Calculated properties

* tetragonal Mo5Si3 (I4/mcm): B3LYP heat of formation -0.21 eV atom⁻¹; vs measured: formation enthalpy -314.4 kJ/mol, or -0.4073 eV/atom (298 K, combustion calorimetry)
* rock-salt ytterbium(III) phosphide: RPBE heat of formation -1.12 eV atom⁻¹
* A15 niobium stannide: vdW-DF3-opt2 heat of formation -0.17 eV atom⁻¹; vs measured: NbSn0.3333 (alloy, Pm-3n): formation enthalpy -21.59 kJ/mol (298 K, Knudsen effusion mass spectrometry at high temperature)
* 1T-vanadium(IV) selenide (P-3m1): r2SCAN+rVV10 heat of formation -0.85 eV atom⁻¹
* HoVO4 (I41/amd): revPBE heat of formation -2.91 eV atom⁻¹
* L12 NbRh3: LDA heat of formation -0.56 eV atom⁻¹
* rock-salt gadolinium monoarsenide: PBE heat of formation -1.54 eV atom⁻¹; vs measured: formation enthalpy -74.4 kcal/mol (NaCl structure)
* SrIn2As2 (P63/mmc): vdW-DF3-opt2 heat of formation -0.64 eV atom⁻¹
* filled skutterudite EuOs4Sb12: revPBE+D3 heat of formation -0.18 eV atom⁻¹
* ScSI (Pmmn): rVV10 (remark: it relaxed far from the starting structure) heat of formation -1.68 eV atom⁻¹
* half-Heusler titanium cobalt antimonide: r2SCAN, corrected for spin-orbit coupling heat of formation -0.66 eV atom⁻¹
* hauerite (MnS2) (Pa-3): vdW-DF2 heat of formation -0.49 eV atom⁻¹; vs measured: formation enthalpy -223.8 kJ/mol, or -0.7732 eV/atom (hauerite, 298 K)